Computed values

crystal	space group	system	method	remark	result	measured
ZnCd2S2Se	P3m1, trigonal	-	PBE	-	atomic volume 25 Å³/atom	-
WO3	Cmcm, orthorhombic	under uniaxial strain of +3.6% in the [001] direction, other dimensions fixed	r²SCAN	-	average nearest-neighbor distance 1.833 Å; minimum first-shell distance around W 1.793 Å; longest W bond length in the first coordination shell 2.094 Å	-
SrCa3Zn2As4	Amm2, orthorhombic	-	PBEsol	doubtful: the gap is so narrow that the bands may be inverted	effective mass of electrons 0.62 m_0	-
In3Ga2As5	R3m, rhombohedral	-0.8% (11-20) biaxial strain	TPSS	-	computed energy gap 0.0 eV	-
GaAl2P3	P3m1, trigonal	-	PBE	-	atomic volume 21 Å³/atom	-
InGaN2	P3m1	P3m1 order with 50% unlike pairs	GFN1-xTB (tight binding)	-	atomic volume 15 Å³/atom	-
Ta3CP2	R32, rhombohedral	-	PET-OMat-S (machine-learned potential)	-	formation enthalpy -0.5 eV per atom	-
Zn2InGaO5	P63/mmc	-	PBE	-	a 3.351 Å; c-axis lattice parameter 22.71 Å; crystallographic density D_x 5.944 g/cm³; average nearest-neighbor distance 2.003 Å; minimum first-shell distance around Zn 1.988 Å; longest Zn bond length in the first coordination shell 2.027 Å	a = 3.291, c = 22.485 Å (single crystal, single-crystal XRD)